Simulation summary

Q: What does DFT (r2SCAN) give for NiCu2Sn4 (C2/m) (+2% uniaxial strain parallel to [001])?
A: The unit-cell edge length a is 12.33 angstrom, the unit-cell edge length b is 4.110 angstrom, the c is 5.470 angstrom, the ρ is 8.225 g/cc, the avg. NN distance rNN is 2.591 angstrom and the shortest Ni nearest-neighbour distance is 2.548 angstrom.

Task: estimate the hybrid DFT (HSE06) result for CsSnSb (P3m1).
Answer: unit-cell edge length a 4.514 angstrom, c 7.068 angstrom, ρ 4.971 g/cc, avg. NN distance rNN 3.226 angstrom and average distance between Sn and its 3 nearest neighbours 2.937 angstrom

In experiments on unstrained NaCoO2 (O3-type layered, R-3m), a = 2.886, c = 15.587 Å (300 K, hexagonal setting, synchrotron powder XRD).
Task: estimate the DFT-PBEsol result for O3-sodium cobalt oxide (R-3m) (+1% (0001) biaxial strain).
Answer: unit-cell edge length a 2.919 angstrom, c 15.34 angstrom, ρ 5.011 g/cc, avg. NN distance rNN 2.033 angstrom, shortest O nearest-neighbour distance 1.935 angstrom and longest O–X distance (X = first-shell neighbor) 1.935 angstrom

Q: What does DFT (r2SCAN) give for TaCo2Al3 (P4/mmm)?
A: The unit-cell edge length a is 2.830 angstrom, the c is 9.718 angstrom, the ρ is 8.100 g/cc, the avg. NN distance rNN is 2.510 angstrom and the average distance between Ta and its 12 nearest neighbours is 2.846 angstrom.